DFT results

Q: What does DFT (LDA) give for the (110) surface of zinc-blende CdSe (F-43m) (8.6 Å film)?
A: The E_vac − E_CBM is 4.5 eV.
Measurements on CdSe (wurtzite, P63mc) find an electron affinity of 4.95 eV (300 K).

Task: estimate the DFT-PBEsol result for a (001)-oriented FeNi surface (Pmma) (8.6 Å thick).
Answer: workfunction 4.6 eV

Task: estimate the RPBE result for a sheet of CdI2-type SnSe2 (2-layer-thick film).
Answer: E_vac − E_VBM 5.9 eV

Q: What does PBE+D3(BJ) give for Sb substituting for Se (site 2 of 3) in W2Mo2S5Se3 (P3m1) (16.7% Sb) (remark: doubtful)?
A: The net spin magnetic moment per cell is 0.344 Bohr magnetons and the highest spin magnetic moment among all atomic sites is 0.165 Bohr magnetons.

Q: What does PBEsol+D3 give for a (11-20)-oriented Pb3Ge2Si surface (P3m1) (9.0 Å thick)?
A: The theoretical electronic band gap is 0.0 eV.

Q: What does DFT-PBE give for neutral antisite P on the Mo sublattice in MoP (P3m1) (phosphorus-rich, 36 atoms/cell)?
A: The formation energy E_f is 2.2 eV.

Q: What does DFT-PBE give for a (0001)-oriented quartz-type GeO2 surface (5.8 Å thick)?
A: The E_vac − E_VBM is 8.2 eV.

Q: What does PET-MAD-S 1.6 (machine-learned potential) give for chalcopyrite NaPN2 (I-42d)?
A: The mean atomic volume is 11 Å3/atom.
Experimentally, it has a volume of 10.78 Å³/atom (diffraction).

Task: estimate the hybrid DFT (HSE06) result for Cu2O (Pn-3m).
Answer: theoretical electronic band gap 2.0 eV
As measured, it has a band gap of 2.0 eV (cuprite).

Task: estimate the DFT-PBE result for a (110)-oriented chalcopyrite MgSiP2 surface (I-42d) (4.1 Å thick).
Answer: theoretical electronic band gap 1.4 eV
When bulk MgSiP2 (chalcopyrite, I-42d) is measured, the band gap is 2.34 eV (UV-vis-NIR transmittance).

Q: What does r2SCAN+rVV10 give for a sheet of InGaS2 (R3m) (1 layer) (remark: doubtful)?
A: The E_vac − E_CBM is 4.1 eV.

Task: estimate the DFT-PBE result for PbSnCa4O8 (P2/m).
Answer: mean atomic volume 14 Å3/atom